PBE gives zinc blende gallium(III) arsenide (F-43m, #216) a Poisson's ratio (Hill average) of 0.228, a Vickers hardness (empirical estimate) of 6.128 GPa, a longitudinal speed of sound in a polycrystal of 4.769 km/s, a transverse speed of sound in a polycrystal of 2.832 km/s and an elastic Debye temperature of 324.9 K. Experimentally, it has a Poisson's ratio of 0.24, a Knoop hardness of 731 kgf/mm² (298 K), a longitudinal speed of sound of 5150 m/s, a transverse speed of sound of 3.35 km/s (300 K) and a Debye temperature of 356 K (210 K, calorimetric).
r2SCAN predicts that Li6CdCl8 (Fm-3m, #225) has a Poisson's ratio (Hill average) of 0.239, a longitudinal speed of sound in a polycrystal of 4.693 km/s, a transverse speed of sound in a polycrystal of 2.747 km/s and an elastic Debye temperature of 342.0 K.
PBEsol gives CsCl-type CaPd (Pm-3m, #221) a Poisson's ratio (Hill average) of 0.349, a longitudinal speed of sound in a polycrystal of 3.970 km/s, a transverse speed of sound in a polycrystal of 1.914 km/s and an elastic Debye temperature of 232.1 K.
PBEsol gives rock salt potassium iodide a Poisson's ratio (Hill average) of 0.285, a longitudinal speed of sound in a polycrystal of 2.527 km/s, a transverse speed of sound in a polycrystal of 1.386 km/s and an elastic Debye temperature of 131.3 K. Measurements on it find a Poisson's ratio of 0.3, a longitudinal speed of sound of 2.57 km/s (298 K), a transverse speed of sound of 1.387 km/s (rock salt, single crystal, 298 K, Hill average of single-crystal constants, ultrasonic pulse) and a Debye temperature of 125.4 K (NaCl structure, from elastic constants, zero pressure).
PBEsol predicts that Na3CaBiSe4 (P-43m, #215) has a Poisson's ratio (Hill average) of 0.411, a longitudinal speed of sound in a polycrystal of 3.334 km/s, a transverse speed of sound in a polycrystal of 1.293 km/s and an elastic Debye temperature of 138.3 K.
r²SCAN+rVV10 predicts that ZnO (F-43m) has a Poisson's ratio (Hill average) of 0.383, a longitudinal speed of sound in a polycrystal of 5.976 km/s, a transverse speed of sound in a polycrystal of 2.604 km/s and an elastic Debye temperature of 385.8 K. When ZnO (P63mc) is measured, the Poisson's ratio is 0.34, the transverse speed of sound is 2.84 km/s (293 K) and the Debye temperature is 416 K. When ZnO (hexagonal, point group 6mm, P63mc) is measured, the longitudinal speed of sound is 6.4 km/s (single crystal, extensional mode).
PBEsol predicts that cubic strontium titanium oxide (Pm-3m, #221) has a Poisson's ratio (Hill average) of 0.238, a longitudinal speed of sound in a polycrystal of 8.148 km/s, a transverse speed of sound in a polycrystal of 4.777 km/s and an elastic Debye temperature of 692.4 K. Experimentally, it has a Poisson's ratio of 0.23, a longitudinal speed of sound of 8.03 km/s (perovskite structure, polycrystal), a transverse speed of sound of 4.778 km/s (perovskite, 298 K, Hill average of single-crystal elastic constants, ultrasonic pulse) and a Debye temperature of 689.6 K (perovskite, 298 K, from elastic constants, from room-temperature elastic constants).
PBE gives B20 nickel monosilicide (P2_13, #198) a Poisson's ratio (Hill average) of 0.381, a longitudinal speed of sound in a polycrystal of 6.218 km/s, a transverse speed of sound in a polycrystal of 2.728 km/s and an elastic Debye temperature of 405.9 K. Measurements on NiSi (Pnma) find a Debye temperature of 497 K (single crystal, calorimetric, T^3 term of the low-temperature specific heat).
WC predicts that diamond cubic Si (Fd-3m) has a Poisson's ratio (Hill average) of 0.231, a Vickers hardness (empirical estimate) of 9.290 GPa, a longitudinal speed of sound in a polycrystal of 8.710 km/s, a transverse speed of sound in a polycrystal of 5.149 km/s and an elastic Debye temperature of 624.6 K. Experiment gives it a Poisson's ratio of 0.27 (single crystal, in (100) plane), a Knoop hardness of 1150 kgf/mm², or 11.28 GPa (cubic, 298 K), a longitudinal speed of sound of 9101 m/s, a transverse speed of sound of 5.33 km/s and a Debye temperature of 645 K (diamond, 300 K).
PBE predicts that B1 indium(III) nitride (constrained to the ScN lattice) has a Poisson's ratio (Hill average) of 0.288, a longitudinal speed of sound in a polycrystal of 7.039 km/s, a transverse speed of sound in a polycrystal of 3.839 km/s and an elastic Debye temperature of 564.3 K. As measured, unstrained InN (P63mc) has a Debye temperature of 660 K (calorimetric, fit over narrow temperature range, heat capacity Debye fit).
PBEsol gives zinc blende cadmium(II) sulfide a Poisson's ratio (Hill average) of 0.368, a longitudinal speed of sound in a polycrystal of 4.201 km/s, a transverse speed of sound in a polycrystal of 1.917 km/s and an elastic Debye temperature of 220.5 K. As measured, CdS (P63mc) has a Poisson's ratio of 0.364 (isotropic average of measured elastic constants) and a Debye temperature of 219 K. As measured, CdS (hexagonal, point group 6mm, P63mc) has a transverse speed of sound of 1800 m/s (single crystal, shear mode). As measured, CdS (wurtzite, P63mc) has a longitudinal speed of sound of 4.24 km/s.
PBE gives Ba2BiSbO6 (Fm-3m) a Poisson's ratio (Hill average) of 0.288, a longitudinal speed of sound in a polycrystal of 5.258 km/s, a transverse speed of sound in a polycrystal of 2.870 km/s and an elastic Debye temperature of 375.8 K.
PBEsol predicts that SnSiO4 (F-43m, #216) has a Poisson's ratio (Hill average) of 0.405, a longitudinal speed of sound in a polycrystal of 7.305 km/s, a transverse speed of sound in a polycrystal of 2.920 km/s and an elastic Debye temperature of 349.2 K.
PBE predicts that B1 table salt has a Poisson's ratio (Hill average) of 0.249, a longitudinal speed of sound in a polycrystal of 4.508 km/s, a transverse speed of sound in a polycrystal of 2.607 km/s and an elastic Debye temperature of 302.5 K. As measured, it has a Poisson's ratio of 0.26 (single crystal, 300 K, isotropic average of handbook single-crystal elastic constants), a longitudinal speed of sound of 4.63 km/s (298 K), a transverse speed of sound of 2.628 km/s (halite) and a Debye temperature of 320 K (from elastic constants).
r²SCAN+D3(BJ) predicts that antifluorite Mg2Sn (Fm-3m) has a Poisson's ratio (Hill average) of 0.201, a longitudinal speed of sound in a polycrystal of 5.136 km/s, a transverse speed of sound in a polycrystal of 3.143 km/s and an elastic Debye temperature of 352.2 K. In the lab, it shows a Debye temperature of 340 K (from elastic constants, from measured elastic constants).
PBEsol gives BaTaO3 (Pm-3m, #221) a Poisson's ratio (Hill average) of 0.281, a longitudinal speed of sound in a polycrystal of 6.076 km/s, a transverse speed of sound in a polycrystal of 3.352 km/s and an elastic Debye temperature of 465.8 K.
optB86b-vdW predicts that cubic aluminium antimonide (constrained to the GaSb lattice) has a Poisson's ratio (Hill average) of 0.282, a longitudinal speed of sound in a polycrystal of 4.730 km/s, a transverse speed of sound in a polycrystal of 2.604 km/s and an elastic Debye temperature of 280.4 K. Measurements on unstrained AlSb (F-43m) find a Poisson's ratio of 0.268 (isotropic average of measured elastic constants), a longitudinal speed of sound of 4.85 km/s (298 K), a transverse speed of sound of 2.84 km/s and a Debye temperature of 292 K (referred to 0 K).
PBE predicts that KAgGeF6 (F-43m, #216) has a Poisson's ratio (Hill average) of 0.382, a longitudinal speed of sound in a polycrystal of 3.779 km/s, a transverse speed of sound in a polycrystal of 1.649 km/s and an elastic Debye temperature of 213.8 K.
PBEsol gives indium(II) selenide (Pnnm, #58) (constrained to the InS lattice) (remark: doubtful) a Poisson's ratio (Hill average) of 0.349, a transverse speed of sound in a polycrystal of 1.737 km/s and an elastic Debye temperature of 204.3 K. Measurements on unstrained InSe (hexagonal) find a Debye temperature of 190 K.
PBE predicts that fcc chromium(II) hydride (remark: not the ground state) has a Poisson's ratio (Hill average) of 0.252, a longitudinal speed of sound in a polycrystal of 7.631 km/s, a transverse speed of sound in a polycrystal of 4.396 km/s and an elastic Debye temperature of 810.2 K.
r2SCAN gives NbN (Fm-3m) a Poisson's ratio (Hill average) of 0.313, a longitudinal speed of sound in a polycrystal of 7.846 km/s, a transverse speed of sound in a polycrystal of 4.093 km/s and an elastic Debye temperature of 618.1 K. When it is measured, the Poisson's ratio is 0.26 (sound velocity) and the Debye temperature is 363 K (calorimetric, heat capacity). When NbN (hexagonal epsilon-NbN, P63/mmc) is measured, the longitudinal speed of sound is 8.77 km/s (ceramic, 300 K, ultrasonic interferometry) and the transverse speed of sound is 4.91 km/s (ceramic, 300 K, ultrasonic interferometry).
PBEsol predicts that sylvite (muriate of potash) has a Poisson's ratio (Hill average) of 0.272, a longitudinal speed of sound in a polycrystal of 3.973 km/s, a transverse speed of sound in a polycrystal of 2.223 km/s and an elastic Debye temperature of 236.3 K. In experiments on it, the Poisson's ratio is 0.278 (rock salt, 295 K, Hill average from single-crystal elastic constants, ultrasonic pulse), the longitudinal speed of sound is 3.928 km/s (rock salt, single crystal, 297 K, Hill average of single-crystal elastic constants, resonance), the transverse speed of sound is 2.19 km/s (isotropic average) and the Debye temperature is 230 K (approximate).
r²SCAN+rVV10 gives scandium mononitride (Fm-3m, #225) (constrained to the TiN lattice) a Poisson's ratio (Hill average) of 0.252, a longitudinal speed of sound in a polycrystal of 12.15 km/s, a transverse speed of sound in a polycrystal of 6.996 km/s and an elastic Debye temperature of 1095 K. Experimentally, unstrained ScN (Fm-3m) has a Debye temperature of 721 K.
PBE predicts that Cs2AgGaF6 (Fm-3m) has a Poisson's ratio (Hill average) of 0.342, a longitudinal speed of sound in a polycrystal of 3.620 km/s, a transverse speed of sound in a polycrystal of 1.772 km/s and an elastic Debye temperature of 226.3 K.
PBEsol gives Ga3YN4 (P-43m, #215) (constrained to the Ga3InN4 lattice) a Poisson's ratio (Hill average) of 0.376, a longitudinal speed of sound in a polycrystal of 6.566 km/s, a transverse speed of sound in a polycrystal of 2.932 km/s and an elastic Debye temperature of 426.4 K.
PBEsol predicts that GeSi7 (P-43m, #215) has a Poisson's ratio (Hill average) of 0.228, a Vickers hardness (empirical estimate) of 9.100 GPa, a longitudinal speed of sound in a polycrystal of 7.892 km/s, a transverse speed of sound in a polycrystal of 4.685 km/s and an elastic Debye temperature of 565.7 K.
PBEsol gives Cd3ZnS4 (P-43m, #215) (constrained to the Cd3ZnSe4 lattice) a Poisson's ratio (Hill average) of 0.230, a longitudinal speed of sound in a polycrystal of 3.889 km/s, a transverse speed of sound in a polycrystal of 2.304 km/s and an elastic Debye temperature of 254.3 K.
PBEsol predicts that Ba2ZrNbO6 (Fm-3m, #225) has a Poisson's ratio (Hill average) of 0.265, a longitudinal speed of sound in a polycrystal of 6.817 km/s, a transverse speed of sound in a polycrystal of 3.854 km/s and an elastic Debye temperature of 525.2 K.
LDA gives caesium arsenide (Fm-3m, #225) (at 2 GPa) a Poisson's ratio (Hill average) of 0.357.
PBE predicts that ZrSiO4 (F-43m) has a Poisson's ratio (Hill average) of 0.409, a longitudinal speed of sound in a polycrystal of 7.758 km/s, a transverse speed of sound in a polycrystal of 3.043 km/s and an elastic Debye temperature of 356.8 K. In experiments on ZrSiO4 (zircon, I41/amd), the Poisson's ratio is 0.25 (298 K) and the Debye temperature is 725 K (from elastic constants set iii). In experiments on ZrSiO4 (zircon, metamict), the longitudinal speed of sound is 8.308 km/s (single crystal, 298 K, metamict (radiation-damaged), Hill average from single-crystal elastic constants, ultrasonic pulse) and the transverse speed of sound is 4.479 km/s (single crystal, 298 K, metamict (radiation-damaged), Hill average from single-crystal elastic constants, ultrasonic pulse).
PBEsol gives aluminium phosphide (Pa-3, #205) a Poisson's ratio (Hill average) of 0.257, a Vickers hardness (empirical estimate) of 7.498 GPa, a longitudinal speed of sound in a polycrystal of 7.668 km/s, a transverse speed of sound in a polycrystal of 4.386 km/s and an elastic Debye temperature of 547.2 K. When AlP (F-43m) is measured, the Debye temperature is 687 K (300 K). When AlP (zincblende, F-43m) is measured, the Vickers hardness is 9.4 GPa.
LDA predicts that rock salt barium monoselenide (Fm-3m, #225) has a Poisson's ratio (Hill average) of 0.266, a longitudinal speed of sound in a polycrystal of 3.882 km/s, a transverse speed of sound in a polycrystal of 2.192 km/s and an elastic Debye temperature of 223.3 K.